compound & symmetry & system & expt. & method & calculated band gap [eV] \\
\hline
S$_{2}$Zr & #29 & - & S2Zr (1T octahedral layered, P-3m1): band gap 1.68 eV & HSE06@PBE & 1.89 \\
CsCl-type RuSi & #221 & - & RuSi (P213): band gap 0.26 eV (electrical transport) & PBE & 0.00 \\
Hf$_{2}$N$_{4}$Si & #227 & - & - & SCAN & 0.00 \\
Ge$_{2}$PdPt & #11 & -1.5% uniaxial strain along [010] & - & PBEsol & 0.00 \\